crystal, space group, method, remark, result, measured
NiO₃Rh, R3̄, r2SCAN+U, -, enthalpy of formation -1.0 eV atom⁻¹, -
Tl2CuNiF6, P4/mmm, DFT (r2SCAN), the magnetic order is undecided, magnetic moment per atom 0.0 Bohr magnetons per atom, -
HgPt(CN)2, Aem2, r2SCAN+rVV10, -, crystal density 6.34 g/cc; energy relative to the most stable decomposition products 280 meV atom⁻¹; E_coh 5.08 eV atom⁻¹, -
NV₂, Pnnm, DFT (PBEsol), -, mean atomic volume 10 Å3/atom, -
RhTe2, Pa-3, DFT (PBE), -, mean atomic volume 23 Å3/atom, volume 22.27 Å³/atom (diffraction)
B₃CaPt₆, P3̄m1, DFT (r2SCAN), -, magnetic moment per atom 0.0 Bohr magnetons per atom, -
N₃PSi, P2₁, DFT (r2SCAN), -, crystal density 3.00 g/cc; energy relative to the most stable decomposition products 10 meV atom⁻¹; E_coh 5.30 eV atom⁻¹, -
BiS₃Y, Pnma, r2SCAN+D4, -, crystal density 5.65 g/cc; energy relative to the most stable decomposition products 6 meV atom⁻¹, -
ClHN, P2, r2SCAN+rVV10, -, mean atomic volume 16 Å3/atom, -
Y2Be7S, R32, DFT (r2SCAN), -, magnetic moment per atom 0.0 Bohr magnetons per atom, -
Br₄I₂Rb₂Re, I4/m, r2SCAN+rVV10, -, crystal density 4.98 g/cc; energy relative to the most stable decomposition products 9 meV atom⁻¹; E_coh 3.14 eV atom⁻¹, -
cubic perovskite BaFeO₃, -, DFT (r2SCAN), -, enthalpy of formation -2.2 eV atom⁻¹, -
CsZnAs, P63/mmc, DFT (r2SCAN), -, mean atomic volume 31 Å3/atom, -
CaLi₂Si, P6₃/mmc, hybrid DFT (HSE06), -, calculated direct gap E_g^dir 0.42 eV, -
Au₂O₄Sr, I4₁/a, DFT (r2SCAN), -, enthalpy of formation -1.2 eV atom⁻¹, -
InS₂Ta, P6₃/mmc, r2SCAN+rVV10, -, crystal density 7.26 g/cc; energy relative to the most stable decomposition products -37 meV atom⁻¹; E_coh 5.30 eV atom⁻¹; N(E_F) 0.35 per eV per atom, -